Computed values

r²SCAN run on Be4ZrN4 [No. 97] finished: volume = 9.0 Å³/atom
BEEF-vdW run on LiTiPd [No. 129] finished: volume = 15.5 Å³/atom
HSE06 run on AgB3O5 [No. 19] finished: volume = 12.6 Å³/atom
r2SCAN+rVV10 run on CaTe [No. 194] finished: volume = 39.2 Å³/atom; vs experiment: CaTe (Fm-3m): volume 31.93 Å³/atom (diffraction)
r²SCAN run on Ti8Al4CN3 [P-3m1] finished: volume = 13.2 Å³/atom
r²SCAN run on Ba5PbBi6O17F [No. 1] finished: volume = 16.9 Å³/atom
r2SCAN+rVV10 run on In2(CN2)3 [No. 193] finished: volume = 13.6 Å³/atom
r2SCAN+rVV10 run on Fr2CaAt4 [No. 139] finished: volume = 54.7 Å³/atom